| crystal | symmetry | case | expt. | theory | remark | result |
|---|---|---|---|---|---|---|
| BaInAs | P63/mmc | - | - | DFT (PBEsol) | - | electronic density of states near the Fermi level (within about 0.2 eV) 0.524 states/eV per atom |
| Ta2NbC3 | Immm | - | - | DFT (PBE) | - | cell parameter a 3.168 Å; b lattice parameter 4.480 Å; c-axis lattice parameter 9.506 Å; crystallographic density Dx 12.08 g/cm^3; avg. NN distance rNN 2.234 Å |
| Mg2HfSiO6 | R3 | - | - | r²SCAN+D3(BJ) | - | lowest Γ-point phonon frequency excluding acoustic modes (imaginary reported as negative) 188.0 cm⁻¹ |
| PbBrI | P3m1 | - | - | DFT (LDA) | - | G_VRH 8.98 GPa; Hill Young's modulus EH 23.43 GPa; elastic tensor component C11 36.05 GPa; elastic tensor component C12 12.76 GPa; elastic tensor component C13 14.68 GPa |
| sodium selenate (Na2SeO4) | Fddd | +2.4% [001] uniaxial strain | unstrained Na2SeO4 (Fddd): volume = 13.94 Å³/atom (diffraction) | PET-OMat-S (machine-learned potential) | - | average volume per atom 14.8 Å^3/atom |
| RhCo | R-3m | - | - | PW91 | - | electronic density of states near the Fermi level (within about 0.2 eV) 1.460 states/eV per atom; average vF 3.645 10⁵ m/s; spin polarization near the Fermi level -23.71 %; max. atomic spin moment ms 1.773 Bohr magnetons |
| wurtzite cadmium telluride | P63mc | - | CdTe (F-43m): electron mass = 0.11 m_e (298 K) | PBE+D4 | - | effective mass of electrons 0.06 m₀ |
| NbV3C2N2 | Pmm2 | - | - | DFT (PBE) | - | electronic density of states near the Fermi level (within about 0.2 eV) 0.711 states/eV per atom |
| PdPtNi6 | P4/mmm | - | - | WC | - | electronic density of states near the Fermi level (within about 0.2 eV) 1.564 states/eV per atom; spin polarization near the Fermi level -70.90 %; max. atomic spin moment ms 0.732 Bohr magnetons |
| NaSrP | P-62m | +1% biaxial strain parallel to (0001) | - | PET-MAD-S 1.6 (machine-learned potential) | - | E(ε) − E(0) 1.294 meV/atom; mean in-plane stress (negative in compression) 0.807 GPa |
| ordered Ge0.5Si0.5C | P3m1 | P3m1 site ordering, fraction of unlike pairs = 25% | - | DFT (PBEsol) | - | cell parameter a 3.159 Å; c-axis lattice parameter 10.36 Å; crystallographic density Dx 4.629 g/cm^3; avg. NN distance rNN 1.917 Å |
| Zn5S3SeTe | Imm2 | -1% biaxial strain parallel to (001) | - | DFT (PBEsol) | doubtful | harmonic average of the effective mass of holes over crystal directions 0.451 m₀ |
| Cd2FeClBr5 | P3m1 | -2.25% biaxial strain in the (0001) plane | - | DFT (LDA) | - | net spin moment 0.44 μ_B/atom |
| Hf2Ta3NbC6 | Pm | - | - | MACE-MPA-0 (machine-learned potential) | - | bulk modulus B 342 GPa |
| Sb | Pm-3m | - | volume = 31.55 Å³/atom (diffraction) | SCAN | - | average volume per atom 29.3 Å^3/atom |
| CdHg3S3Te | P3m1 | - | - | PET-OMAD-S (machine-learned potential) | - | elastic tensor component C44 11.05 GPa; Poisson's ratio νH in the Hill approximation 0.385; longitudinal wave velocity of the polycrystalline aggregate 3.114 km s⁻¹; transverse sound velocity vt of the polycrystalline aggregate 1.344 km s⁻¹; ΘD (elastic) 150.2 K |